Simulation summary

Within PW91, AlMn [Pm3̄m] (remark: not the ground state) is found to have a magnetization M of 0.00 μB/atom.
Within DFT-PBE, MoIrO₄ [Cmmm] (remark: not the ground state) is found to have a magnetization M of 0.17 μB/atom.
NbVO₄ [Cmmm] was studied in DFT-PBEsol, where its magnetization M equals 0.30 μB/atom.
VN [Fm3̄m] (on the lattice of NbN) was studied in MS2, where its magnetization M equals 0.93 μB/atom.
Within DFT-r2SCAN, VCuSrF₆ [P3̄1c] is found to have a magnetization M of 0.22 μB/atom.
Within DFT-PBEsol, MnWP₂Br₂ [P6̄m2] is found to have a magnetization M of 0.82 μB/atom.
Within DFT-PBE, InNi₂₂B₆ [F4̄3m] is found to have a magnetization M of 0.01 μB/atom.
Within DFT-PBEsol, Co2NiCu2 [R3m] (-0.5% biaxial strain in the (0001) plane) is found to have a magnetization M of 0.71 μB/atom.
Within DFT-PBE, a 2D form of TiNiCdTe₄ is found to have a magnetization M of 0.03 μB/atom.
Within DFT-r2SCAN, AlB2-type HoB₂ is found to have a magnetization M of 1.32 μB/atom. Measurements on it find a saturation moment per atom of 3.003 μB (single crystal, 2 K, SQUID magnetization at 5 T along the easy axis).
Co3Ni2Cu [P-3m1] was studied in PW91, where its magnetization M equals 1.01 μB/atom.
Within DFT-r2SCAN, FeZrSr₂O₆ [Fm3̄m] (remark: doubtful) is found to have a magnetization M of 0.20 μB/atom.
Within DFT-PBEsol, cubic spinel Co₂NiO₄ is found to have a magnetization M of 0.29 μB/atom. Experiment gives it a saturation moment per atom of 0.214 μB (spinel, 0 K).
V3Al [Pm-3n] was studied in DFT-PBEsol (remark: doubtful), where its magnetization M equals 0.14 μB/atom.
Within DFT (LDA), TiV2NbO8 [Cmm2] is found to have a magnetization M of 0.25 μB/atom.
Cu₃Mn₃AsP₂ [P6̄2m] was studied in DFT-PBE (remark: not the ground state), where its magnetization M equals 1.01 μB/atom.
Mn₂VSi [Fm3̄m] was studied in DFT (LDA), where its magnetization M equals 0.00 μB/atom.
TiVO₃ [Pm3̄m] (at 4 GPa) was studied in SCAN, where its magnetization M equals 0.60 μB/atom.
Within DFT-PBEsol, WCeCa₂S₆ [P4/mmm] (remark: doubtful) is found to have a magnetization M of 0.10 μB/atom.
CuFeF4 [Cmmm] was studied in DFT-PBEsol, where its magnetization M equals 0.83 μB/atom.
MnIr2Au [Pmm2] was studied in LDA (VWN) (remark: not the ground state), where its magnetization M equals 0.77 μB/atom.
Within DFT-PBE, K2NiF4-type MnRb₂F₄ is found to have a magnetization M of 0.00 μB/atom.
Pt₃Pd₃CoMn [P4̄m2] (on the lattice of MnCoPd3Ni3) was studied in DFT-r2SCAN, where its magnetization M equals 0.91 μB/atom.
Within mBJ, sidorenkite (MnNa₃CPO₇) (+1.6% uniaxial strain along [010]) is found to have a magnetization M of 0.38 μB/atom.